DFT results

[HSE06] Pt₆Co₅ in Immm, No. 71 (remark: doubtful: it relaxed to a cell whose proportions differ from the given one's by over 8%): net magnetic moment μ = 1.23 μ_B/atom
[PBEsol] SrLi₂K₂P₂ in R3̄m, No. 166: volume = 29.1 Å^3/atom
[SCC-DFTB+LJ (tight binding)] C₁₈H₁₂N₄ in P1̄, No. 2 (remark: doubtful): hole effective mass (harmonic mean over directions) = 3.161 m_0
[DD-r2SCANH] WNbNaO₆ in P4̄2₁m, No. 113: calculated smallest valence-to-conduction band gap at the same k-point = 4.539 eV, median optical transition energy = 8.421 eV
[r2SCAN+D3(BJ)] Al₂GaP₃ in Cc, No. 9, [100] axis strained uniaxially by +2%: electron effective mass = 0.34 m_0
[PBEsol] Rh7Au in Fm-3m: bulk modulus K = 276 GPa
[M06-SX] NbAg₃S₃Se in R3m, No. 160: calculated band gap = 2.77 eV
[HSE06] Co₃P in I4̄, No. 82, with the lattice vectors of Mn₃P: calculated band gap = 0.00 eV
[HSE06+D3] Zr₃TiSSe₇ in P3m1, No. 156, +2.4% (0001) biaxial strain: (0001) out-of-plane strain = -0.911 %
[HSE06] CdCu₂GeSe₂Te₂ in Fmm2, No. 42: calculated band gap = 0.59 eV
[HISS] SnF4 in C2/c, at 3 GPa: calculated band gap = 6.75 eV
[PBEsol] Cu₂SrO₂ in I4₁/amd, No. 141, +1.5% (100) biaxial strain: hole effective mass (harmonic mean over directions) = 0.670 m_0, total energy per atom referenced to zero strain = 2.928 meV per atom
[HSE06] BiFeCu in P4/nmm, No. 129, [001] axis strained uniaxially by +1.6%: average DOS within approximately ±0.2 eV of the Fermi level = 0.263 states/eV per atom, spin polarization P close to the Fermi level = 2.16 %, largest on-site spin moment = 3.101 μ_B
[LDA] Na₂O in Fd3̄m, No. 227, +2% (111) biaxial strain: volume = 39.7 Å^3/atom [observed: unstrained Na2O (Fm-3m): volume 14.25 Å³/atom (diffraction)]
[SevenNet-l3i5 (machine-learned potential)] Pd₃LiSr₃ in Cmcm, No. 63, under +1.8% shear between [010] and [100]: total energy per atom referenced to zero strain = 0.453 meV per atom, shear stress σs = 0.309 GPa
[HSE06] Mo₄Ru₃Nb₂ in P3̄m1, No. 164: enthalpy of formation = 0.07 eV atom⁻¹
[MACE-MPA-0 (machine-learned potential)] Rh₃Mn₂Ge in P3̄m1, No. 164, at a pressure of 6 GPa: volume = 13.7 Å^3/atom
[MEAM (force field)] B2 AlFe: volume = 12.4 Å^3/atom [observed: volume 12.32 Å³/atom (diffraction)]
[rVV10] NbSn in Pm-3m: enthalpy of formation = 0.18 eV atom⁻¹
[PBEsol] Fe2PtPd3Ir2 in Pmmm: lattice parameter a = 3.823 Å, unit cell dimension b = 3.850 Å, c-axis lattice parameter = 7.525 Å, theoretical density = 15.15 g cm⁻³, average nearest-neighbor distance ⟨dNN⟩ = 2.681 Å
[LDA] bromoform (CHBr₃) in P6₃, No. 173 (remark: doubtful): hole effective mass (harmonic mean over directions) = 3.887 m_0
[LDA] Ta₂Nb₂S₇Te in Pm, No. 6, with the lattice vectors of Nb₂Re₂S₇Te: average DOS within approximately ±0.4 eV of the Fermi level = 0.640 states/eV per atom
[HSE06] LiAs3O8 in C2/m, +3% biaxial strain in the (001) plane: calculated smallest valence-to-conduction band gap at the same k-point = 2.714 eV
[r2SCAN] RbY2TlSe4 in P-6m2, +2% biaxial strain in the (11-20) plane, other dimensions held: hole effective mass (harmonic mean over directions) = 0.719 m_0, total energy per atom referenced to zero strain = 6.753 meV per atom, average in-plane normal stress (+ tensile, − compressive) = 1.775 GPa
[MEAM (force field)] A15 PtTi₃, under +2.25% shear between [110] and [001]: total energy per atom referenced to zero strain = 0.888 meV per atom, shear stress σs = 0.769 GPa
[PBEsol] HfTa₃O₈ in P2/c, No. 13: enthalpy of formation = -2.68 eV atom⁻¹
[r2SCAN] MoRb₂OCl₅ in I4mm, No. 107, -1% (110) biaxial strain: (110) out-of-plane strain = 0.933 %
[PBEsol] WRe4Al in F-43m: calculated band gap = 0.00 eV
[HSE06] VNbCu₂O₆ in R3, No. 146: volume = 11.0 Å^3/atom
[MACE-MPA-0 (machine-learned potential)] Zn₃Co₄Mg in P4/mmm, No. 123 (remark: doubtful: it relaxed to a cell whose proportions differ from the given one's by over 8%): volume = 12.7 Å^3/atom
[LDA] Te₂SbAsCl₂ in Cm, No. 8: electron effective mass = 0.24 m_0
[r2SCAN] Sn5C4O in Immm: calculated band gap = 0.00 eV